Q: What does RPBE give for potassium aluminium sulfate (P-3m1) (compare: structure)?
A: The volume in RPBE is 15.45 Å³ per atom and the formation energy in RPBE is -1.673 eV per atom.
In the lab, KAl(SO4)2 (P321) shows a volume of 12.72 Å³/atom (diffraction).

Q: What does RPBE give for UVB₄ (Cmmm) (compare: structure)?
A: The volume in RPBE is 10.11 Å³ per atom, the formation energy in RPBE is -0.656 eV per atom and the largest moment on an atom in RPBE is 0.81 μB.

Task: estimate the RPBE result for Ba₃Y₂UO₉ (P6₃/mmc) (compare: mixture).
Answer: volume in RPBE 17.93 Å³ per atom and formation energy in RPBE -3.005 eV per atom

Q: What does RPBE give for WNiP (P-62m) (compare: mixture)?
A: The volume in RPBE is 12.64 Å³ per atom and the formation energy in RPBE is -0.308 eV per atom.

Task: estimate the RPBE result for MoPt2 (Immm) (compare: mixture).
Answer: volume in RPBE 15.62 Å³ per atom and formation energy in RPBE -0.362 eV per atom
When it is measured, the volume is 15.06 Å³/atom (diffraction).

Task: estimate the RPBE result for Li4Fe2Zr2O9 (Cmmm) (compare: mixture).
Answer: volume in RPBE 11.47 Å³ per atom, formation energy in RPBE -2.163 eV per atom and largest moment on an atom in RPBE 3.63 μB

Q: What does RPBE give for Mg₃TeSe₂ (R3m) (compare: mixture)?
A: The volume in RPBE is 30.28 Å³ per atom and the formation energy in RPBE is -1.096 eV per atom.

Q: What does RPBE give for Ni₇In₂Si₈O₂₆ (P1) (compare: mixture)?
A: The volume in RPBE is 10.96 Å³ per atom, the formation energy in RPBE is -1.706 eV per atom and the largest moment on an atom in RPBE is 1.60 μB.

Task: estimate the RPBE result for BaSrZr2O6 (Imm2) (compare: mixture).
Answer: volume in RPBE 15.00 Å³ per atom and formation energy in RPBE -3.092 eV per atom

Task: estimate the RPBE result for LiLuGe₂O₆ (P-31c) (compare: mixture).
Answer: volume in RPBE 10.76 Å³ per atom and formation energy in RPBE -2.005 eV per atom

Task: estimate the RPBE result for Sm₃Pd₃Bi₄ (I-43d) (compare: mixture) (remark: 4f levels left out).
Answer: volume in RPBE 26.48 Å³ per atom and formation energy in RPBE -0.756 eV per atom

Q: What does RPBE give for Pb(OH)₄ (Fdd2) (compare: mixture)?
A: The volume in RPBE is 9.88 Å³ per atom and the formation energy in RPBE is -0.760 eV per atom.

Task: estimate the RPBE result for YPtAl (P-62m) (compare: structure).
Answer: volume in RPBE 20.38 Å³ per atom and formation energy in RPBE -1.118 eV per atom

Task: estimate the RPBE result for Na₂ZnCo₂O₅ (C2/m) (compare: mixture).
Answer: volume in RPBE 10.14 Å³ per atom and formation energy in RPBE -1.132 eV per atom

Task: estimate the RPBE result for Ni3SiSe (P21/m) (compare: mixture).
Answer: volume in RPBE 17.42 Å³ per atom, formation energy in RPBE -0.380 eV per atom and largest moment on an atom in RPBE 0.00 μB

Q: What does RPBE give for barium titanium oxide (Cmc2₁) (compare: structure)?
A: The volume in RPBE is 16.93 Å³ per atom and the formation energy in RPBE is -2.914 eV per atom.
Measurements on BaTiO3 (P4mm) find a formation enthalpy of -1659.8 kJ/mol, or -3.4405 eV/atom (298 K). Measurements on BaTiO3 (R3m) find a volume of 12.84 Å³/atom (diffraction).